With DFT-r2SCAN, we obtain for Co₃NiIr₂ in Pm, #6 a net spin moment of 1.33 μ_B/atom.
With r2SCAN+rVV10, we obtain for KSr₂YPtZn₃ in P3m1, #156 a bulk modulus B of 22 GPa.
With DFT-r2SCAN, we obtain for BeSi₄O₉ in Ccc2, #37 a shear elastic modulus of 45 GPa and a Young's modulus of 109 GPa.
With r2SCANh, we obtain for InTi8Si15O47F in P1 a net spin moment of 0.00 μ_B/atom.
Calculations on Sc₂C₃ in I4/mmm, #139 with DFT-r2SCAN yield a ρ of 3.63 g/cm³, a formation energy with respect to competing phases of 40 meV per atom, a cohesive energy of the solid of 6.66 eV atom⁻¹ and a N(E_F) of 0.21 per eV per atom.
With HSE06, as a correction to r2SCAN+rVV10, we obtain for a (100)-oriented GeWO₄ surface in C2/m, #12 (against: TiO2) an ionization energy (HSE06) of 4.54 eV and an E_vac − E_C (HSE06) of 3.46 eV.
Calculations on Ba₂Zr₃Ir₇Pt₂Al₅ in Amm2, #38 with DFT-r2SCAN yield a formation energy with respect to competing phases of 52 meV per atom and a N(E_F) of 0.34 per eV per atom.
Calculations on Ag2BeSiSeS3 in Pc with r2SCAN+rVV10 yield a volume per atom of 19.8 Å3/atom.
Calculations on the (001) surface of PtV5F24 in P-1 with r2SCAN+rVV10 yield an ionisation energy I at the semilocal level of 8.56 eV and an electron affinity E_ea calculated with a semilocal XC functional of 7.21 eV.
With r2SCAN+rVV10, we obtain for a (103̄)-oriented B₁₄As₃P₁₁ surface in C2, #5 a VBM depth below vacuum of 5.68 eV.
Calculations on InSbO₄ (indium antimonate) in P2₁/c, #14 with r2SCAN+rVV10 yield a net spin moment of 0.00 μ_B/atom.
Calculations on InBO3 in P-62c with DFT-r2SCAN yield a volume per atom of 10.8 Å3/atom. Measurements on InBO3 (R-3c) find a volume of 10.36 Å³/atom (296 K, diffraction).
With DFT-r2SCAN, we obtain for Pb₂La₂O₇ in Fd3̄m, #227 a volume per atom of 15.2 Å3/atom.
Calculations on K₆FeW₂O₁₂ in C2/m, #12 with r2SCAN+U yield a bulk modulus B of 32 GPa.
With DFT-r2SCAN, we obtain for Li2B3C2N in Cmcm a ΔH_f of -0.62 eV atom⁻¹.
Calculations on TlYMgS₃ in Cmcm, #63 with r2SCAN+rVV10 yield a ΔH_f of -1.61 eV atom⁻¹.